| Formula | Space group | Case | Functional | Remark | Result | experiment |
|---|---|---|---|---|---|---|
| trigonal ordered Sn<sub>0.25</sub>Ge<sub>0.75</sub> | No. 156 | - | LDA | - | volume 24.5 Å³/atom | - |
| In5Ga2P4As3 | R3m | +3% biaxial strain in the (11-20) plane, other dimensions held | PET-OMat-S (machine-learned potential) | - | energy relative to the unstrained cell 18.74 meV/atom; mean in-plane stress, positive in tension 3.556 GPa | - |
| TiGeO4 | P21/c | - | MACE-MPA-0 (machine-learned potential) | - | volume 10.2 Å³/atom | - |
| monoclinic Al2GaInO6 | Cm, monoclinic | +0.5% uniaxial strain along [100] | MACE-MPA-0 (machine-learned potential) | - | volume 11.6 Å³/atom | - |
| monoclinic Hf<sub>3</sub>S<sub>4</sub>Se<sub>2</sub> | No. 8 | (010) in-plane biaxial strain of -1% | PBE+D3(BJ) | - | mean electron effective mass 0.49 m_e | - |
| Cd4MnS5 | R3m | -3% biaxial strain in the (0001) plane | PET-OMat-S (machine-learned potential) | - | energy relative to the unstrained cell 13.60 meV/atom; mean in-plane stress, positive in tension -2.902 GPa | - |
| rhombohedral AgVS<sub>3</sub> | No. 161 | - | GGA-PBEsol | - | bulk modulus 76 GPa | - |
| monoclinic PtRu<sub>2</sub>CoSi<sub>4</sub> | No. 6 | - | GGA-PBEsol | - | volume 13.2 Å³/atom | - |
| orthorhombic La<sub>2</sub>AuAs<sub>3</sub>Si<sub>3</sub> | No. 38 | external pressure of 1 GPa | GGA-PBEsol | - | density of states within about 0.2 eV of the Fermi level 0.441 states/eV per atom | - |
| orthorhombic ZrMo<sub>2</sub>HfSi<sub>4</sub> | No. 25 | external pressure of 4 GPa | r²SCAN | - | lattice constant a 3.223 Å; lattice constant b 7.940 Å; lattice constant c 4.958 Å; density 7.510 g/cm³; mean distance to the nearest neighbour 2.583 Å; mean distance from the Mo site to its 12 nearest neighbours 2.839 Å | - |
| tetragonal ordered Cd<sub>0.5</sub>Zn<sub>0.5</sub>S | No. 115 | uniaxial strain ∥ [110]: +1% | GGA-PBEsol | - | volume 21.7 Å³/atom | - |
| monoclinic Mo<sub>2</sub>CoS<sub>4</sub> | No. 12 | -2.25% biaxial (010) strain at constant perpendicular cell length | GGA-PBE | - | mean distance to the nearest neighbour 2.300 Å; shortest distance from Mo to its first shell of neighbours 2.363 Å; longest distance from Mo to its first shell of neighbours 2.920 Å | - |
| orthorhombic CaSrTi<sub>2</sub>O<sub>6</sub> | No. 25 | +2.25% uniaxial deformation along [100], cell otherwise fixed | r2SCANh | - | calculated smallest direct gap 3.541 eV | - |
| rhombohedral GaP (gallium monophosphide) | No. 166 | (0001) in-plane biaxial strain of +2.4% | MACE-MPA-0 (machine-learned potential) | - | energy relative to the unstrained cell 12.22 meV/atom; mean in-plane stress, positive in tension 3.596 GPa | - |
| chalcopyrite AgGaS2 | I-42d | +3% biaxial strain in the (001) plane | PET-OMat-S (machine-learned potential) | - | energy relative to the unstrained cell 6.752 meV/atom; mean in-plane stress, positive in tension 1.691 GPa | - |
| trigonal Mg<sub>2</sub>SiO<sub>4</sub> (dimagnesium silicate) | No. 164 | (10-10) in-plane biaxial strain of -3% | rigid-ion Morse (force field) | - | lowest optical phonon at the zone centre (negative if imaginary) 111.6 cm⁻¹ | - |
| ZrSeTe | P3m1 | - | r2SCAN+rVV10 | doubtful: it includes the strain energy of another functional's geometry | formation energy -1.30 eV/atom | - |
| tetragonal KCoF<sub>3</sub> (potassium trifluorocobaltate(II)) | No. 123 | uniaxial strain ∥ [100]: -2% | AM05 | - | volume 13.3 Å³/atom | unstrained KCoF3 (Pm-3m): volume = 13.49 Å³/atom (diffraction) |
| orthorhombic HfGeO<sub>4</sub> (hafnium germanate) | No. 31 | - | vdW-DF2 | - | hole mass (harmonic mean over directions) 3.342 m_e | - |
| cubic Ba<sub>2</sub>TiMnO<sub>6</sub> | No. 225 | - | r²SCAN | not the ground state; doubtful | hole mass (harmonic mean over directions) 1.154 m_e | - |
| trigonal ordered Al<sub>0.5</sub>Ga<sub>0.5</sub>N | No. 156 | - | GGA-PBEsol | - | hole mass (harmonic mean over directions) 0.677 m_e | - |
| cubic Ag (metallic silver) | No. 229 | - | r²SCAN | - | volume 17.4 Å³/atom | Ag (Fm-3m): volume = 16.87 Å³/atom (diffraction) |
| AuGaF4 | Cmmm | - | HSE06@PBE | - | calculated band gap 1.44 eV | - |
| La2PbHfO6 | R-3 | - | r²SCAN | - | calculated smallest direct gap 2.945 eV | - |